Q: What does r²SCAN+rVV10 give for CrCsH6MgRb (P3m1) (spins alternating (0001) planes)?
A: The computed electronic band gap is 0.73 eV.

Q: What does N12 give for Cs2KMg2Te4Tl (Cm)?
A: The computed electronic band gap is 1.70 eV.

Q: What does r²SCAN+rVV10 give for PPt (R-3m)?
A: The DOS near E_F (about ±0.2 eV) is 0.493 states/eV per atom and the average electron speed at the Fermi level is 6.535 10⁵ m/s.

Task: estimate the r²SCAN+rVV10 result for Cl2N3SSeV (P-1).
Answer: volume per atom 18.5 Å^3/atom

Q: What does r²SCAN give for IrNi2Sc4Zn (R-3m) (-1.5% uniaxial strain along [1-100])?
A: The length of lattice vector a is 4.496 Å, the lattice parameter c is 22.48 Å, the ρ_calc is 6.954 g/cm3, the average nearest-neighbor distance is 2.734 Å, the shortest Sc–neighbor distance in the first coordination shell is 2.723 Å and the longest Sc–neighbour distance in the first coordination sphere is 3.304 Å.

Task: estimate the HSE06+D3 result for C6Al2Cl10N2S4 (P-1).
Answer: computed electronic band gap 1.51 eV

Task: estimate the MACE-MPA-0 (machine-learned potential) result for Ag12In3Ni (P4/mmm) (+2.4% uniaxial strain along [001]).
Answer: strain energy 0.978 meV per atom and tension-positive uniaxial stress 0.753 GPa

Q: What does PBEsol give for Fe3Mn2NiPt2 (Pmm2) (remark: not the ground state)?
A: The volume per atom is 12.5 Å^3/atom.

Q: What does GW (G0W0@PBE) give for epsilon-FeSi (P213) (at 8 GPa)?
A: The computed minimum direct band gap is 0.290 eV.
In experiments on FeSi (cubic FeSi (B20), P213) at ambient pressure, the smallest direct gap is 0.07 eV (single crystal, 7 K, spectroscopic ellipsometry).

Task: estimate the rVV10 result for PtTeSe4 (C2/m).
Answer: length of lattice vector a 11.91 Å, unit-cell parameter b 3.886 Å, lattice parameter c 6.796 Å, ρ_calc 6.881 g/cm3, average nearest-neighbor distance 2.631 Å and β (conventional cell) 101.6 °

Q: What does MACE-MPA-0 (machine-learned potential) give for Ni2Pd9S (P4/mmm)?
A: The bulk modulus B_0 is 145 GPa.

Task: estimate the r²SCAN result for Au6CrIn (P4/mmm) (spins alternating (001) planes).
Answer: DOS near E_F (about ±0.4 eV) 0.335 states/eV per atom, maximum atom-resolved spin moment 3.943 μB and total energy with respect to the ferromagnetically initialized calculation -42.41 meV per Cr atom

Q: What does HSE06 give for Ga2PdPtTi2 (P-6m2)?
A: The DOS near E_F (about ±0.2 eV) is 0.429 states/eV per atom.

Task: estimate the HSE06 result for LuO6Sc2Y (P-3m1).
Answer: volume per atom 13.4 Å^3/atom

Task: estimate the HSE06 result for GeSe (P6_3/mmc).
Answer: DOS near E_F (about ±0.2 eV) 0.106 states/eV per atom

Q: What does LDA give for PtSe8Sn2Zr (P2/m)?
A: The computed electronic band gap is 0.25 eV.

Q: What does DD-RSH-CAM give for LuO4Y (Cm)?
A: The computed minimum direct band gap is 7.401 eV.

Q: What does PBEsol+SOC give for Cr5Rh (P4/mmm) (remark: doubtful)?
A: The DOS near E_F (about ±0.2 eV) is 0.929 states/eV per atom, the maximum atom-resolved spin moment is 1.987 μB and the maximum absolute m_orb over all atomic sites is 0.030 μB.

Q: What does HSE06 give for AgTi2 (I4/mmm) (-1.5% uniaxial strain along [001])?
A: The DOS near E_F (about ±0.2 eV) is 0.357 states/eV per atom, the average electron speed at the Fermi level is 5.437 10⁵ m/s, the strain energy is 0.561 meV per atom and the tension-positive uniaxial stress is -0.640 GPa.

Task: estimate the r²SCAN result for YScIn2N4 (R3m) (+2% biaxial strain in the (0001) plane).
Answer: length of lattice vector a 3.396 Å, lattice parameter c 63.60 Å, ρ_calc 6.580 g/cm3, average nearest-neighbor distance 2.347 Å, shortest Sc–neighbor distance in the first coordination shell 2.296 Å and longest Sc–neighbour distance in the first coordination sphere 2.352 Å

Q: What does BEEF-vdW give for CNa2O3 (P6_3/mmc) (-0.5% biaxial strain in the (0001) plane)?
A: The computed minimum direct band gap is 3.350 eV.

Q: What does r²SCAN+D3(BJ) give for C10H18Br2N4S2Sn (P-1) (at 0.5 GPa)?
A: The frequency of the lowest Γ-point optical mode (negative values denote imaginary frequencies) is 40.47 1/cm.

Task: estimate the MACE-MPA-0 (machine-learned potential) result for FeMnNi5Pt (Amm2).
Answer: volume per atom 12.0 Å^3/atom

Q: What does PBEsol give for HfO10SnW2 (Cm)?
A: The harmonic average of the effective mass of holes over crystal directions is 2.770 m₀.